r²SCAN run on NaCa4(BO3)3 [#40] finished: vibrational frequency with the highest IR intensity = 1270 cm⁻¹, IIR of the strongest band = 2876 km/mol, infrared intensity sum = 12057 km/mol, highest LO frequency of the IR-active modes = 1378 cm⁻¹
r²SCAN+U run on Fe2Pt2O7 [#227], at 300 kelvin finished: frequency at which the normalised accumulated lattice thermal conductivity reaches 50% = 56 cm⁻¹, frequency at which the normalised accumulated lattice thermal conductivity reaches 90% = 148 cm⁻¹
r²SCAN+U run on V2OF5 [#1], at 300 kelvin finished: cubic anharmonicity of the forces at classical thermal amplitudes as a percentage of the harmonic term = 20, four-phonon percentage of the total scattering rate of heat-carrying phonons = 9, coherences' conductivity κC as a percentage of total lattice thermal conductivity = 6
r²SCAN run on NbCrGe [P-62m], Nb 3d core level, reference: niobium, in space group 229 finished: binding energy relative to the Fermi level = 203.32 eV, core-electron binding energy shift (ΔCEBE) = 1.02 eV, initial-state contribution to the core-level shift = 1.17 eV, relaxation contribution to the binding energy shift = -0.15 eV
r²SCAN run on CrN2 [P-6m2] finished: N–N nearest-neighbor distance = 1.35 Å, distance between the nearest chromium and nitrogen atoms = 1.95 Å
r²SCAN run on Sr2(NO3)(OH)3 [P-62m] finished: max. e31,f (clamped film) = 0.38 C m⁻², maximum harvesting FOM (e31,f)²/(ε_0ε_r) = 2.0 GPa
r²SCAN run on ordered Hf0.75Ti0.25O2 [#121], Ti 2p core level, reference: titanium, in space group 194 finished: binding energy with respect to the top of the valence band = 455.07 eV, core-electron binding energy shift (ΔCEBE) = 1.27 eV, initial-state contribution to the core-level shift = -0.69 eV, relaxation contribution to the binding energy shift = 1.96 eV
r²SCAN + spin-orbit coupling run on arsenopyrite-type rhodium diantimonide (remark: The undoped crystal's own electrons and holes change the coefficient by 10 μV/K or more up to 10¹⁹ per cm³ at 300 K, up to 10²⁰ at 600 K and up to 10²⁰ at 900 K, and the second set's often at heavier doping and lower temperature too. Those values, of which some even have their sign reversed, hang on the gap, and on giving electrons and holes the same relaxation time. HSE06 gives these bands a gap of 0.14 eV) finished: undoped electrical conductivity over relaxation time at room temperature = 0.52 ×10¹⁸ per Ω m s, undoped electrical conductivity over relaxation time at 600 K = 3.9 ×10¹⁸ per Ω m s, undoped electrical conductivity over relaxation time at 900 K = 10 ×10¹⁸ per Ω m s
r²SCAN run on BiPtSe [#198] finished: electron-phonon coupling strength = 0.47, partial λ of the lowest three phonon branches relative to λ_tot = 12 %, Tc = 0.59 K, anisotropic superconducting transition temperature = 0.67 K, superconducting transition temperature from the McMillan formula = 0.69 K, critical temperature Tc estimated with the Allen–Dynes equation = 0.70 K; vs experiment: BiPtSe (C2, Pa-3): superconducting temperature 1.45 K
r²SCAN run on Li4P2S6 [P-3m1] finished: formation energy from the elements = -1.02 eV atom⁻¹
r²SCAN+U run on Fe-langasite Ba3Fe3TaSi2O14 finished: 1D u_rms(Ba) at 298 K = 0.089 Å, 1D u_rms(Fe) at 298 K = 0.079 Å, 1D u_rms(Ta) at 298 K = 0.077 Å, 1D u_rms(Si) at 298 K = 0.076 Å, 1D u_rms(O) at 298 K = 0.106 Å
r²SCAN run on Tb4N2Se3 [#12] finished: mean atomic volume = 23.1 Å³ per atom; vs experiment: volume 23.02 Å³/atom (diffraction)